Calculations on Fe2Co2Sn [R-3m] with LDA yield a volume of 12 Å³ per atom.
With MS-PBEl, we obtain for FePt5 [C2/m] (+2% biaxial strain in the (100) plane) a total magnetic moment per atom of 0.8 μB per atom.
With PBEsol+DMFT, we obtain for Mn2Ru4SiGe [#123] a calculated band gap E_g of 0.0 eV.
Calculations on Sc4Co2NiZn [#166] with LDA (remark: doubtful: it includes the strain energy of another functional's geometry) yield a formation energy of -0.4 eV/atom.
With PBEsol, we obtain for Sr10N4SeS3 [#1] an effective mass of electrons of 0.27 m_e.
With B3PW91, we obtain for Ga2Al4AsSb5 [Pmm2] a calculated band gap E_g of 1.6 eV.
Calculations on CuCr4AlSe8 [#216] with PET-OMat-S (machine-learned potential) yield a volume of 21 Å³ per atom.
Calculations on ZrTa6C7 [#12] (+2% equibiaxial strain in (001)) with PET-MAD-S 1.6 (machine-learned potential) yield a volume of 12 Å³ per atom.
Calculations on In2TiFCl4 [#123] with LDA yield an electronic density of states near the Fermi level (within about 0.2 eV) of 0.575 states/eV per atom, a DOS spin polarization near E_F of 99.95 % and a largest local spin magnetic moment μ_spin of 0.911 μ_B.
Calculations on Cs4Au2AsP [Amm2] (-1.6% uniaxial strain along [100]) with r2SCAN yield an effective mass of electrons of 0.40 m_e.
With vdW-DF2, we obtain for PbGe6S2Se5 [#12] an electronic density of states near the Fermi level (within about 0.4 eV) of 0.033 states/eV per atom.
With PBEsol, we obtain for K2CaCl4 [#139] a hole effective mass (harmonic mean over directions) of 2.259 m_e.
With r2SCAN, we obtain for Cd3ZnSTeSe2 [#38] a calculated E_g (direct) of 0.396 eV.
Calculations on MnRuBr6 [C2/m] (-0.8% biaxial strain in the (010) plane) with PBEsol+DMFT yield a maximum PM-phase persistent d-shell moment of 4.798 μ_B and a maximum equal-time d-shell moment of 4.818 μ_B.
With PBEsol, we obtain for Co3Ga2Al [I4/mmm] a volume of 11 Å³ per atom.
Calculations on Tl6WO12 [R-3] (+2.25% shear strain between [11-20] and [0001]) with r2SCAN yield a strong-absorption onset (α = 10 μm⁻¹) of 2.391 eV, a R(589 nm) of 24.05 %, a RI at 589 nm of 2.884, an Im(ñ) at 589 nm of 0.320, a RI at 193 nm of 1.541 and an Im(ñ) at 193 nm of 0.934.
With PBEsol, we obtain for In3Al2AsSb4 [Imm2] a median photon energy of the optical transitions of 3.066 eV.
Calculations on CrTeBr [#160] with r2SCAN+rVV10 yield a formation energy of -0.8 eV/atom.
Calculations on In5Ga3As8 [Pmm2] with PBEsol yield a volume of 26 Å³ per atom.
Calculations on IrSn8 [#189] with r2SCAN yield a volume of 26 Å³ per atom.
Calculations on In4Pb [#164] with PET-MAD-S 1.6 (machine-learned potential) (remark: without LO-TO splitting) yield a top zone-centre optical mode of 109 1/cm.
With PBEsol, we obtain for Cd3Hg2Zn3S8 [#156] (uniaxially strained by -0.5% along [0001]) an effective mass of electrons of 0.09 m_e.
Experiment gives MnTe (P63/mmc) a volume of 25.08 Å³/atom (diffraction). Calculations on MnTe [#136] with r2SCAN (remark: not the ground state) yield a volume of 34 Å³ per atom.
With r2SCAN+rVV10, we obtain for Pb2Bi2S5 [#164] (ordered, space group P-3m1, 0% unlike pairs) an electronic density of states near the Fermi level (within about 0.4 eV) of 0.426 states/eV per atom.